First-principles data

[GGA-PBEsol] Co2NiCu (space group Cm): mean atomic volume = 11 Å³/atom
[PBE+D3(BJ)] Mo2SSe2Te (space group P3m1): mean atomic volume = 20 Å³/atom
[MACE-MPA-0 (machine-learned potential)] YSc4N5 (space group C2/m): mean atomic volume = 12 Å³/atom
[DFT-LDA] LuNbO4 (space group P-4m2): mean atomic volume = 11 Å³/atom
[GGA-PBE] TiHf2Si6 (space group C222): mean atomic volume = 16 Å³/atom
[PET-MAD-S 1.6 (machine-learned potential)] NaCuI2 (space group P4/mmm): mean atomic volume = 28 Å³/atom
[PET-MAD-S 1.6 (machine-learned potential)] LuPtSn (space group P-62m): mean atomic volume = 21 Å³/atom
[GGA-PBE] rock-salt LiCl (space group Fm-3m): mean atomic volume = 17 Å³/atom [observed: volume = 17.00 Å³/atom (diffraction)]
[SevenNet-0 (machine-learned potential)] AlIn3O6 (space group R32), R3 ordering, 38% unlike pairs: mean atomic volume = 12 Å³/atom
[DFT-LDA] BiVC2 (space group P63mc), biaxially strained by +1.2% in the (0001) plane: mean atomic volume = 17 Å³/atom
[GFN1-xTB (tight binding)] Ga3AlN4 (space group Amm2): mean atomic volume = 13 Å³/atom
[DFT-LDA] SnSiGe2 (space group P-4m2), under uniaxial strain of -2% in the [100] direction: mean atomic volume = 24 Å³/atom
[PET-MAD-S 1.6 (machine-learned potential)] HfTiSi4 (space group Amm2): mean atomic volume = 15 Å³/atom
[MACE-MPA-0 (machine-learned potential)] Fe (space group I4/mmm) (remark: doubtful): mean atomic volume = 10 Å³/atom [observed: Fe (Im-3m): volume = 11.77 Å³/atom (300 K, diffraction)]
[rev-vdW-DF2] WVSeTe3 (space group P3m1), -1.2% biaxial strain in the (0001) plane: mean atomic volume = 24 Å³/atom
[PBE+U] BaSr2Mn2O5 (space group Immm): mean atomic volume = 16 Å³/atom